DFT results

* Re₃Si₄As₃ (Im3̄m): PBE density 8.93 g/cm³, cohesive energy 5.14 eV/atom, states at Fermi level 0.30 per eV per atom
* InSiSe₃ (R3̄): HSE06 computed least direct gap 2.11 eV
* KTlCl2 (R-3m): HSE06 computed least direct gap 4.67 eV
* KTaO3 (Pm-3m): HSE06 computed least direct gap 4.24 eV, density 7.03 g/cm³, energy above competing phases -67 meV/atom [measured: smallest direct gap 4.15 eV (295 K, spectroscopic ellipsometry), density 7.013 g/cm³ (perovskite type, X-ray cell volume)]
* Sc2Cu (I4/mmm): PBE density 4.23 g/cm³, energy above competing phases 58 meV/atom, cohesive energy 4.07 eV/atom, states at Fermi level 1.43 per eV per atom
* Fe₂Li₃O₅ (P1): r2SCAN+U energy of formation -1.8 eV per atom
* copper nitrate (Cmce): r2SCAN+rVV10 computed least direct gap 1.72 eV
* KI₂ (Cmme): r²SCAN density 3.62 g/cm³, energy above competing phases 137 meV/atom, cohesive energy 2.13 eV/atom, states at Fermi level 0.51 per eV per atom